DFT results

rhombohedral CdHgO₂ (No. 166); r2SCANh; volume per atom 16.3 Å^3/atom; vs observed: CdHgO2 (C2/m): volume = 15.04 Å³/atom (diffraction)